According to phonons alone in r²SCAN, at 300 K, SrRh4Si3 (space group P21/m) has an electron mean free path λ (300 K) of 8.0 nm. At the r2SCAN level, NiB (space group Cmcm) shows a K0 of 278 GPa. At the RPBE against the same mixture relaxed again level, ScZr6N8 (space group No. 225) (compare: mixture) shows a RPBE formation energy with respect to the mixture of competing phases of 25 meV per atom. At the r2SCAN level, a VFe4Co(102) slab (space group No. 123) shows a surface energy per unit area of 2.8 J/m². At the r2SCAN level, a Mn6CoOs(310) slab (space group No. 65) shows an electron work function of 4.0 eV. At the r²SCAN, harmonic level, trirutile-type magnesium tantalate shows a min. optical phonon freq. at Γ (DFT-r2SCAN, neg. if imag.) of 25 cm^-1, a r2SCAN wavenumber of the highest optical mode at Γ excluding the non-analytical term of 891 cm^-1, an ω_min at cell-doubling q-points (r2SCAN, negative if imaginary) of 21 cm^-1, a largest-magnitude imaginary frequency in the r2SCAN phonon spectrum (shown as negative, 0 if none) of 0 cm^-1, a r²SCAN maximum phonon frequency ω_max of 891 cm^-1 and a ⟨ωph⟩ (r2SCAN) of 380 cm^-1. At the HSE06 level, Sr3GaSbO7 (space group No. 107) shows a calculated electronic band gap of 3.1 eV. According to r²SCAN+U, Li3Ti2V3O10 (space group No. 2) has a rigidity modulus of 67 GPa and an E-modulus of 163 GPa. According to Boltzmann equation in the hybrid HSE06, NiAsO4 (space group I41md) (remark: without scattering by spins) has a ratio of largest to smallest principal lattice thermal conductivity at 300 K from the phonon Boltzmann equation at the HSE06 level of 2.91, a HSE06-BTE phonon thermal conductivity at 300 K, minimised over all directions of 6.67 W/(m K) and a Tr(κph)/3 at 300 K at the HSE06 level of 10.92 W/(m K). At the r2SCAN level, YbCuAs2 (space group No. 129) shows a density of 8.68 g cm⁻³, a formation energy ΔEcp relative to the most competing phases of -24 meV per atom, a cohesion energy of 3.70 eV atom⁻¹ and a Fermi-level density of states of 0.79 per eV per atom. At the r²SCAN+U level, CaV3O6 (space group No. 137) shows a magnetization M of 0.5 Bohr magnetons per atom. At the Boltzmann equation in r²SCAN+rVV10, with Zn's mass set to 24.3 level, SrZn2P2 (space group No. 164) (temperature: 300, mass of: Zn, mass: 24.3) shows a relative coherence contribution to the lattice thermal conductivity at 300 K (BTE, r2SCAN, one element's mass changed) of 1.62 %, a 4-phonon to total scattering rate ratio τ_4ph⁻¹/τ_tot⁻¹ for heat-carrying modes with one element's mass rescaled (phonon BTE, r2SCAN, 300 K) of 5.2 %, a Λ50 at 300 K (phonon BTE, r2SCAN, mass of one element changed) of 51.2 nm, a lattice thermal conductivity along the a axis at 300 K from the Boltzmann transport equation in r2SCAN with the atomic mass of one element changed of 9.48 W/(m K), a r2SCAN lattice thermal conductivity κ_lat in the b direction at 300 K from the Boltzmann transport equation with one element's mass altered of 9.48 W/(m K) and a lattice thermal conductivity along the c axis at 300 K (BTE, r2SCAN, one element's mass modified) of 6.76 W/(m K). According to r2SCAN, a Gd3InN(211) slab (space group No. 221) has an electron work function of 2.7 eV. According to r²SCAN, intrinsic part, bands filled at 300 K, BaZnBiAs (space group No. 139) has a spin Hall conductivity (r2SCAN) of -67 ħ/e S/cm and a σSH (r2SCAN, spin ∥ spin current) of 203 ħ/e S/cm. At the r2SCAN level, LiScO2 (lithium scandate) (space group No. 141) shows a magnetization M of 0.0 Bohr magnetons per atom. According to r2SCAN, the (21-30) surface of V6Mo (space group R-3) has a surface energy per unit area of 3.0 J/m². At the the Boltzmann equation for a metal (r²SCAN, scaled by Ziman's formula, with PBEsol's spin-orbit correction) level, HfTi3N4 (space group No. 65) shows an electron-phonon resistivity at 77 K in the Ziman approximation of 2.25 μΩ·cm. According to r2SCAN, Ni3Sn-type lanthanum trialuminide (space group No. 194) has a rigidity modulus of 43 GPa and an E-modulus of 105 GPa. According to HSEsol, of the electrons alone, at long wavelengths, TlBrCl (space group Fmm2) has a refractive index anisotropy (Δn) of 0.133 and a refractive index n of 1.865. According to r²SCAN+rVV10, a Cd5TeS4(312) slab (space group No. 82) has a surface energy per unit area of 0.5 J/m². At the r²SCAN+rVV10 level, La2UTc2 (space group No. 127) shows a density of 10.34 g cm⁻³, a formation energy ΔEcp relative to the most competing phases of 213 meV per atom, a cohesion energy of 5.49 eV atom⁻¹ and a Fermi-level density of states of 1.02 per eV per atom. According to HSE06, 2H-gallium(III) phosphide has a calculated minimum vertical gap between the valence and conduction bands of 2.12 eV, a density of 4.09 g cm⁻³ and a formation energy ΔEcp relative to the most competing phases of 10 meV per atom. In experiments on GaP (P63mc), the band gap is 2.19 eV (nanostructure, film, 10 K, photoluminescence excitation). In experiments on GaP (cubic -43m, F-43m), the density is 4130 kg/m³. According to r²SCAN+rVV10, from the Fermi surface, Li2In2Sn (space group No. 164) has a mean plasma energy ħω_p of 6.60 eV. According to an independent-particle absorption spectrum (r²SCAN, shifted to HSE06's gap), Sr(IO3)2·H2O (space group No. 14) (gap: HSE06, wavelength: 589, thickness: 500) has a calculated absorption onset relative to the band gap of 0.04 eV, a RI at 589 nm of 1.84 and a birefringence at 589 nm of 0.080.